Computed values

ZrNi2P2 in I4/mmm, -0.5% biaxial strain in the (100) plane; r²SCAN; c lattice constant 9.411 Å; calculated density 7.012 g/cm^3; mean NN distance 2.341 Å; d_min(Ni–first shell) 2.216 Å; maximum first-shell bond length around nickel 2.226 Å; ε⊥ (normal to the (100) plane) 0.383 %
β-tin in No. 141, uniaxial strain ε = -3.6% along [100]; r²SCAN; c lattice constant 3.220 Å; calculated density 7.201 g/cm^3; mean NN distance 3.039 Å; d_min(Sn–first shell) 3.039 Å; maximum first-shell bond length around tin 3.220 Å; average lateral strain 1.504 %; vs experimental value: unstrained Sn (body-centred tetragonal, I41/amd): a = 5.832, c = 3.181 Å (298 K); unstrained Sn (white, tetragonal, I41/amd): density = 7.31 g/cm³ (298 K)
HP3-silicon disulfide, (100) biaxial strain, ε = +1.6%; r²SCAN; c lattice constant 8.834 Å; calculated density 2.236 g/cm^3; mean NN distance 2.140 Å; d_min(Si–first shell) 2.138 Å; maximum first-shell bond length around silicon 2.143 Å; ε⊥ (normal to the (100) plane) -0.709 %; vs experimental value: unstrained SiS2 (I-42d): a = 5.42, c = 8.718 Å (X-ray diffraction); unstrained SiS2 (orthorhombic, Ibam): density = 2.04 g/cm³
germanium disulfide (GeS2) in No. 43; r²SCAN (remark: doubtful: two programs disagree under PBEsol); c lattice constant 7.825 Å; vs experimental value: a = 11.66, b = 22.34, c = 6.86 Å (diffraction, on the paper's own axes)
LiBaTlSb2 in No. 119; r²SCAN (remark: doubtful); c lattice constant 14.12 Å
CdI2-type nickel dioxide, uniaxial strain ε = -0.8% along [1-100]; HSE06+D3 (remark: doubtful: two programs disagree under rVV10); c lattice constant 4.599 Å
Ga5PAsSb3 in No. 160, (10-10) biaxial strain, ε = -1.6%; r²SCAN; c lattice constant 50.39 Å; calculated density 5.377 g/cm^3; mean NN distance 2.485 Å; d_min(P–first shell) 2.339 Å; maximum first-shell bond length around phosphorus 2.513 Å; ε⊥ (normal to the (10-10) plane) 1.066 %
Lu3ScB8 in No. 191, (11-20) biaxial strain, ε = -1%; r²SCAN; c lattice constant 3.614 Å; calculated density 8.515 g/cm^3; mean NN distance 2.076 Å; d_min(B–first shell) 1.809 Å; maximum first-shell bond length around boron 1.877 Å; ε⊥ (normal to the (11-20) plane) 0.244 %
La6Cu2SiGeSe14 in No. 143, uniaxial strain ε = -2.4% along [1-100]; r²SCAN; c lattice constant 6.229 Å; calculated density 5.860 g/cm^3; mean NN distance 2.491 Å; d_min(Ge–first shell) 2.330 Å; maximum first-shell bond length around germanium 2.375 Å; average lateral strain 0.731 %
ZnTe in R-3m; r2SCAN+D3(BJ) (remark: doubtful: two programs disagree under rev-vdW-DF2); c lattice constant 21.07 Å
RhPd5 in P4/mmm, -3% biaxial strain in the (100) plane; r²SCAN; c lattice constant 11.29 Å; calculated density 12.18 g/cm^3; mean NN distance 2.672 Å; d_min(Pd–first shell) 2.672 Å; maximum first-shell bond length around palladium 2.868 Å; ε⊥ (normal to the (100) plane) 4.124 %
Ga2TeSe in P-6m2, +2.4% uniaxial strain along [11-20]; HSE06+D3 (remark: doubtful: two programs disagree under rVV10); c lattice constant 16.54 Å
BaRhSiO6 in No. 149; r²SCAN (remark: doubtful); c lattice constant 5.802 Å
CaHgC4N4S4 in No. 82; r²SCAN (remark: doubtful: two programs disagree under PBEsol); c lattice constant 4.001 Å
CaN2Cl2 in No. 12; HSE06+D3 (remark: doubtful: two programs disagree under rVV10); c lattice constant 9.178 Å; d_min(N–first shell) 1.102 Å; maximum first-shell bond length around nitrogen 1.102 Å
TaPd in P4/nmm, -1.6% uniaxial strain along [100]; r²SCAN; c lattice constant 6.086 Å; calculated density 14.59 g/cm^3; mean NN distance 2.691 Å; d_min(Ta–first shell) 2.691 Å; maximum first-shell bond length around tantalum 3.322 Å; average lateral strain 0.689 %
Ru3Zn in No. 187, (10-10) biaxial strain, ε = +1%; r²SCAN; c lattice constant 8.602 Å; calculated density 11.11 g/cm^3; mean NN distance 2.628 Å; d_min(Zn–first shell) 2.709 Å; maximum first-shell bond length around zinc 2.741 Å; ε⊥ (normal to the (10-10) plane) -0.582 %
γ-nitrogen (N), at 1 GPa; HSE06+D3; c lattice constant 5.080 Å; calculated density 1.287 g/cm^3; mean NN distance 1.101 Å; vs experimental value: N2 (cubic, Pa-3) at ambient pressure: density = 1.03 g/cm³
ordered In0.5Ga0.5Te in No. 140, uniaxial strain ε = -1.5% along [100]; GGA-PBEsol; c lattice constant 6.697 Å; calculated density 6.455 g/cm^3; mean NN distance 2.829 Å; d_min(Ga–first shell) 2.655 Å; maximum first-shell bond length around gallium 2.655 Å; average lateral strain 0.362 %
trigonal Se in P3121; r2SCAN+D3(BJ); c lattice constant 5.021 Å; calculated density 4.854 g/cm^3; mean NN distance 2.383 Å; d_min(Se–first shell) 2.383 Å; maximum first-shell bond length around selenium 2.383 Å; vs experimental value: a = 4.36, c = 4.95 Å (298 K, crystalline), density = 4.79 g/cm³ (hexagonal (metallic))
SiH3Br in Cmc21, at 4 GPa; HSE06+D3 (remark: doubtful: two programs disagree under rVV10); c lattice constant 8.044 Å
lithium tetraiodoaluminate (LiAlI4) in No. 82, (100) biaxial strain, ε = -1.5%; HSE; c lattice constant 11.22 Å; calculated density 3.496 g/cm^3; mean NN distance 2.589 Å; d_min(I–first shell) 2.549 Å; maximum first-shell bond length around iodine 2.791 Å; ε⊥ (normal to the (100) plane) 1.618 %
Ba3Sc4O9 in No. 148, (11-20) biaxial strain, ε = +4.5%; r²SCAN; c lattice constant 24.88 Å; calculated density 4.975 g/cm^3; mean NN distance 2.226 Å; d_min(Sc–first shell) 2.082 Å; maximum first-shell bond length around scandium 2.352 Å; ε⊥ (normal to the (11-20) plane) -2.396 %
beta-hafnium nitride bromide; r2SCAN+D3(BJ) (remark: doubtful); c lattice constant 29.34 Å; vs experimental value: a = 3.61, c = 29.294 Å (single crystal, single-crystal X-ray diffraction)
MgZn2SeTe2 in No. 119; HSE (remark: doubtful: two programs disagree under PBEsol); c lattice constant 18.43 Å
AgZnVO4 in No. 82, (100) biaxial strain, ε = +1.6%; HSE; c lattice constant 8.315 Å; calculated density 4.310 g/cm^3; mean NN distance 1.840 Å; d_min(Ag–first shell) 2.405 Å; maximum first-shell bond length around silver 2.415 Å; ε⊥ (normal to the (100) plane) -1.880 %
BaNiO3 in P63mc, +1.6% uniaxial strain along [1-100]; GGA-PBEsol; c lattice constant 4.786 Å; calculated density 6.199 g/cm^3; mean NN distance 2.052 Å; d_min(O–first shell) 1.866 Å; maximum first-shell bond length around oxygen 1.871 Å; average lateral strain -0.334 %; vs experimental value: unstrained BaNiO3 (P63mc): c = 4.83 Å
CMo2 in No. 164, (10-10) biaxial strain, ε = -0.75%; r²SCAN; c lattice constant 4.612 Å; calculated density 9.129 g/cm^3; mean NN distance 2.104 Å; d_min(Mo–first shell) 2.104 Å; maximum first-shell bond length around molybdenum 2.114 Å; ε⊥ (normal to the (10-10) plane) 0.529 %; vs experimental value: unstrained CMo2 (CMo2 type, hexagonal, P-3m1): density = 9.06 g/cm³ (x-ray); unstrained CMo2 (CMo2 type, pseudohexagonal, P-3m1): a = 3.002, c = 4.729 Å
Sr2ZnTe2F2 in No. 115, (100) biaxial strain, ε = +2.4%; r²SCAN; c lattice constant 9.565 Å; calculated density 5.092 g/cm^3; mean NN distance 2.580 Å; d_min(Te–first shell) 2.676 Å; maximum first-shell bond length around tellurium 2.709 Å; ε⊥ (normal to the (100) plane) -1.214 %
SnSH2 in No. 8; rVV10 (remark: doubtful); c lattice constant 7.253 Å
InCoF6 in No. 148; r²SCAN; c lattice constant 13.90 Å; calculated density 4.566 g/cm^3; mean NN distance 1.932 Å
TeSeO4 in Ima2; HSE (remark: doubtful: two programs disagree under PBEsol); c lattice constant 4.545 Å